First-principles data

Crystal & Space group & Case & Functional & Remark & Result & experiment \\
\hline
tantalum nitride (TaN) & No. 109 & - & hybrid DFT (HSE06) & doubtful: the k-points may have missed a band edge, or a crossing of bands & calculated maximum gap around the Fermi energy 1.049 eV; calculated electronic gap between occupied and empty levels 1.049 eV & TaN (ε, hexagonal, P-62m): band gap 0 eV (a metal, no gap) \\
chalcopyrite silver gallium sulfide & No. 122 & Bi replacing Ag, substitution level 1/8 & DFT (PBEsol) & - & calculated maximum gap around the Fermi energy 0.968 eV; calculated electronic gap between occupied and empty levels 0.000 eV & undoped AgGaS2 (I-42d): band gap 2.73 eV \\
HfZrTi$_2$Se$_8$ & - & As replacing Se (next to 2 Ti and 1 Zr) in a sheet, substitution level 1/32 & hybrid DFT (HSE06) & doubtful: a missing or small moment may come from starting with too little spin, or none & calculated maximum gap around the Fermi energy 0.526 eV; calculated electronic gap between occupied and empty levels 0.000 eV & - \\
Ge$_2$SSe$_3$ & No. 8 & As replacing Se (site 3 of 3), 5.56% As doping & DD-RSH-CAM & - & calculated maximum gap around the Fermi energy 2.113 eV; calculated electronic gap between occupied and empty levels 2.113 eV; net magnetic moment of the simulation cell (spin only) 1 Bohr magnetons; maximum atom-resolved spin moment 0.452 Bohr magnetons & - \\
potassium calcium chloride (KCaCl$_3$) & No. 63 & neutral interstitial Cu, periodic cell with 30 atoms & DFT (PBEsol) & - & calculated maximum gap around the Fermi energy 3.667 eV; calculated electronic gap between occupied and empty levels 0.000 eV & - \\
Mg$_2$PbMnO$_6$ & No. 146 & - & PBEsol0 & - & calculated maximum gap around the Fermi energy 3.444 eV; calculated electronic gap between occupied and empty levels 3.444 eV; maximum atom-resolved spin moment 2.793 Bohr magnetons & - \\
Ruddlesden-Popper strontium orthotitanate & No. 139 & Bi replacing Sr, substitution level 1/10 & hybrid DFT (HSE06) & doubtful: the k-mesh, or the interpolation on it, may be too coarse & calculated maximum gap around the Fermi energy 3.095 eV; net magnetic moment of the simulation cell (spin only) 0.500 Bohr magnetons; maximum atom-resolved spin moment 0.181 Bohr magnetons & undoped Sr2TiO4 (I4/mmm): band gap 3.5 eV (powder, UV-Vis against BaSO4) \\
Zn$_6$SeTe$_5$ & No. 8 & - & DD-r2SCANH & - & calculated maximum gap around the Fermi energy 2.217 eV; calculated electronic gap between occupied and empty levels 2.217 eV & - \\
ordered chalcopyrite zinc tin phosphide & - & Er replacing Sn, substitution level 1/8 & DFT (r2SCAN) & - & calculated maximum gap around the Fermi energy 0.826 eV; calculated electronic gap between occupied and empty levels 0.000 eV & undoped ZnSnP2 (chalcopyrite, I-42d): band gap 1.45 eV \\
NaCuMnSe2 & Cm & Br substituting for Se (next to 1 Cu and 3 Mn), 1 in 12 & HSEsol & - & calculated maximum gap around the Fermi energy 0.765 eV; calculated electronic gap between occupied and empty levels 0.765 eV; net magnetic moment of the simulation cell (spin only) 1 Bohr magnetons; maximum atom-resolved spin moment 4.417 Bohr magnetons & - \\
La$_2$YLu$_3$O$_9$ & No. 156 & neutral antisite Lu on the La sublattice (site 2 of 2), periodic cell with 60 atoms & HSE03 & - & calculated maximum gap around the Fermi energy 4.683 eV; calculated electronic gap between occupied and empty levels 4.683 eV & - \\
stannite-type Cu$_2$HgGeS$_4$ & - & Se replacing Ge, substitution level 1/5 & hybrid DFT (HSE06) & - & calculated maximum gap around the Fermi energy 1.303 eV; calculated electronic gap between occupied and empty levels 1.303 eV & undoped Cu2HgGeS4 (high-temperature orthorhombic, Pmn21): band gap 1.6 eV \\
In$_7$GaSe$_6$S$_2$ & No. 1 & neutral missing In atom (site 4 of 7), periodic cell with 32 atoms & rVV10 & - & calculated maximum gap around the Fermi energy 0.212 eV; calculated electronic gap between occupied and empty levels 0.000 eV & - \\
Al$_6$BP$_7$ & No. 160 & - & BEEF-vdW & - & calculated maximum gap around the Fermi energy 1.143 eV; calculated electronic gap between occupied and empty levels 1.143 eV & - \\
trigonal GST-147 & - & Cd replacing Sb (site 1 of 2), substitution level 1/16 & rVV10 & - & calculated maximum gap around the Fermi energy 0.272 eV; calculated electronic gap between occupied and empty levels 0.000 eV & GeSb4Te7 (amorphous): optical gap 0.5 eV (film, optical transmission) \\
Cd$_4$S$_3$Te & No. 6 & neutral antisite S on the Te sublattice, periodic cell with 32 atoms & hybrid DFT (HSE06) & - & calculated maximum gap around the Fermi energy 1.471 eV; calculated electronic gap between occupied and empty levels 1.471 eV & - \\
LiNbO3-type ZnTiO3 & R3c & Cr substituting for Zn, 1 in 8 & DD-r2SCANH & - & calculated maximum gap around the Fermi energy 3.698 eV; calculated electronic gap between occupied and empty levels 0.000 eV; net magnetic moment of the simulation cell (spin only) 4 Bohr magnetons; maximum atom-resolved spin moment 2.704 Bohr magnetons & undoped ZnTiO3 (R-3): band gap 3.1 eV \\
Cs$_2$Al$_2$As$_2$O$_9$ & No. 2 & Si replacing As, substitution level 1/4 & r2SCAN+rVV10 & - & calculated maximum gap around the Fermi energy 3.662 eV; calculated electronic gap between occupied and empty levels 1.158 eV & - \\
titanium trisulfide (TiS$_3$) & No. 11 & Sr replacing Ti, substitution level 1/8 & HSE06+D3(BJ) & - & calculated maximum gap around the Fermi energy 0.858 eV; calculated electronic gap between occupied and empty levels 0.858 eV & undoped TiS3 (P21/m): band gap 1.0 eV \\
magnesium oxide (MgO) & No. 225 & - & DFT (PBEsol) & - & calculated maximum gap around the Fermi energy 4.651 eV; calculated electronic gap between occupied and empty levels 4.651 eV & band gap 7.77 eV \\
orthorhombic lanthanum tantalate & - & C replacing O (site 3 of 4), substitution level 1/16 & hybrid DFT (HSE06) & doubtful & calculated maximum gap around the Fermi energy 2.001 eV & - \\
Cs$_3$RbCu$_2$P$_2$ & No. 6 & - & hybrid DFT (HSE06) & - & calculated maximum gap around the Fermi energy 1.517 eV; calculated electronic gap between occupied and empty levels 1.517 eV & - \\
lithium orthotantalate (Li$_3$TaO$_4$) & No. 13 & Pt replacing Li (site 3 of 3), substitution level 1/12 & hybrid DFT (HSE06) & doubtful & calculated maximum gap around the Fermi energy 2.328 eV & undoped Li3TaO4 (alloy, Fm-3m): band gap 4.65 eV \\
Mg2Zn2STe3 & Pm & I substituting for S, 1 in 4 & DFT (r2SCAN) & - & calculated maximum gap around the Fermi energy 2.020 eV; calculated electronic gap between occupied and empty levels 0.000 eV & - \\
magnesium metavanadate (MgV$_2$O$_6$) & No. 15 & Cu replacing Mg, substitution level 1/4 & DFT (r2SCAN) & - & calculated maximum gap around the Fermi energy 1.212 eV; calculated electronic gap between occupied and empty levels 1.212 eV & - \\
zirconia (ZrO$_2$) & No. 12 & neutral missing Zr atom (site 2 of 2), periodic cell with 36 atoms & HISS & doubtful & calculated maximum gap around the Fermi energy 3.333 eV & ZrO2 (phase not stated): band gap 5.8 eV (gate oxide) \\
BeAg2SiSe4 & I-4, No. 82 & zinc on the silver site (ZnAg) (site 1 of 2), 1/10 substitution & hybrid DFT (HSE06) & - & calculated maximum gap around the Fermi energy 2.216 eV; calculated electronic gap between occupied and empty levels 0.000 eV & - \\
In5Ga3P4As4 & Cm & neutral Ga-on-In antisite (site 2 of 5), 32-atom cell & GW (G0W0 from r2SCAN) & - & calculated maximum gap around the Fermi energy 1.059 eV; calculated electronic gap between occupied and empty levels 1.059 eV & - \\
ScCrS$_3$ & No. 148 & neutral missing Sc atom, periodic cell with 30 atoms & DSH & - & calculated maximum gap around the Fermi energy 1.331 eV; net magnetic moment of the simulation cell (spin only) 15 Bohr magnetons; maximum atom-resolved spin moment 3.208 Bohr magnetons & - \\
Al2AsSb & Pm & - & optB88-vdW & - & calculated maximum gap around the Fermi energy 0.736 eV; calculated electronic gap between occupied and empty levels 0.736 eV & - \\
CdHg$_2$ZnTe$_4$ & No. 115 & neutral Te self-interstitial, periodic cell with 32 atoms & HISS+SOC & - & calculated maximum gap around the Fermi energy 0.949 eV; calculated electronic gap between occupied and empty levels 0.949 eV & - \\
beta-zinc molybdate & - & - & TPSSh & - & calculated maximum gap around the Fermi energy 3.079 eV; calculated electronic gap between occupied and empty levels 3.079 eV & band gap 3.22 eV (wolframite) \\